Simulation summary

AM05 run on Ca3Pt2Rh2Ge4 [C2/m, #12], Ge-site In (3-fold site), 1 in 12 finished: density of states within about 0.4 eV of the Fermi level = 0.412 states/eV per atom
HSE06+D3 run on BiSbSe2Te [P21/m, #11] finished: theoretical band gap = 1.02 eV; vs experiment: BiSbSe2Te (tetradymite solid solution, R-3m): band gap 0.3 eV (77 K, scanning tunneling spectroscopy)